crystal  symmetry  case  method  remark  highest optical phonon frequency at Γ [1/cm]  measured
Ba3MgP2O  P4/mmm  -  SevenNet-l3i5 (machine-learned potential)  without LO-TO splitting  446  -
InI  -  isolated sheet  PET-OMAD-S (machine-learned potential)  without LO-TO splitting  101  -
HfTaC  P3m1  -  GGA-PBE  without LO-TO splitting  594  -
ordered GaAs$_{0.75}$Sb$_{0.25}$  Pmm2  -  r2SCAN meta-GGA  without LO-TO splitting  266  -
BaTiO$_3$  Amm2  -  PET-OMat-S (machine-learned potential)  without LO-TO splitting  557  highest zone-centre phonon 532 cm⁻¹ (Raman scattering)
MoCSi  I4mm  -0.8% biaxial strain in the (001) plane  PET-OMat-S (machine-learned potential)  without LO-TO splitting  444  -
RuRhAl  P3m1  -  MACE-MPA-0 (machine-learned potential)  without LO-TO splitting  338  -
AlB2-type HfB$_2$  -  +3% uniaxial strain along [0001], other dimensions held  r2SCAN meta-GGA  without LO-TO splitting  817  -
Ba$_2$SbI  P4/mmm  +1.6% biaxial strain in the (001) plane  GGA-PBE  without LO-TO splitting  110  -
cubic Ba2BiTaO6  Fm-3m  -  GGA-PBE  without LO-TO splitting  777  -
CaY  Pm-3m  -3% uniaxial strain along [110]  PET-MAD-S 1.6 (machine-learned potential)  without LO-TO splitting  180  -
Si2N2O  Cmc21  -2% biaxial strain in the (010) plane  GGA-PBEsol  without LO-TO splitting  1077  -
PbSi$_3$Ge$_4$  P3m1  -  GFN1-xTB (tight binding)  without LO-TO splitting  357  -
YSc$_3$InN$_5$  R3m  -  SevenNet-0 (machine-learned potential)  without LO-TO splitting  622  -
In$_6$P$_4$SbAs  Cm  -  GFN1-xTB (tight binding)  without LO-TO splitting  339  -
ordered GeS$_{0.5}$Se$_{0.5}$  -  isolated sheet, +1% biaxial strain in its plane  PET-MAD-S 1.6 (machine-learned potential)  doubtful: it relaxed to a cell whose proportions differ from the given one's by over 8%; without LO-TO splitting  336  -
ordered CdSe$_{0.5}$Te$_{0.5}$  R3m  -  Stillinger-Weber (force field)  without LO-TO splitting  241  -
CdI2-type HfSe$_2$  -  +0.75% biaxial strain in the (0001) plane  PBE+D3(BJ)  without LO-TO splitting  217  -
hexagonal HgO  -  +1.5% uniaxial strain along [1-100]  r²SCAN+D3(BJ)-ATM  without LO-TO splitting  594  -
ordered Cd$_{0.5}$Zn$_{0.5}$Te  P-4m2  +1.2% biaxial strain in the (110) plane  r2SCAN meta-GGA  without LO-TO splitting  167  -
WC-type MoN  P-6m2  -  GGA-PBEsol  without LO-TO splitting  508  -
ordered Mo$_{0.5}$W$_{0.5}$O$_3$  P4mm  -  GGA-PBEsol  without LO-TO splitting  1009  -
CuInTe$_2$  R-3m  -  GGA-PBEsol  without LO-TO splitting  134  -
Sc4Al3N7  Cm  -  PET-OMat-S (machine-learned potential)  without LO-TO splitting  693  -
Sr2HfNbO6  P4/mmm  -  GGA-PBEsol  without LO-TO splitting  793  -
NiAg$_2$Hg  C2/m  -  MACE-MPA-0 (machine-learned potential)  without LO-TO splitting  172  -
Si$_2$CO$_6$  C2  -  SevenNet-l3i5 (machine-learned potential)  without LO-TO splitting  1149  -
Pd4SnN4  P-43m  -  PET-OMat-S (machine-learned potential)  without LO-TO splitting  426  -
Hf3ZrO8  P-42m  -1.2% biaxial strain in the (001) plane  GGA-PBEsol  without LO-TO splitting  739  -
W3Al  Pm-3n  -  GGA-PBEsol  without LO-TO splitting  352  -
InGaP2  P3m1  -  GGA-PBEsol  without LO-TO splitting  352  InGaP2 (alloy, F-43m): highest zone-centre phonon 372 cm⁻¹ (infrared transmission)
Ca$_2$HfSnO$_6$  C2/m  -  DFT-LDA  without LO-TO splitting  788  -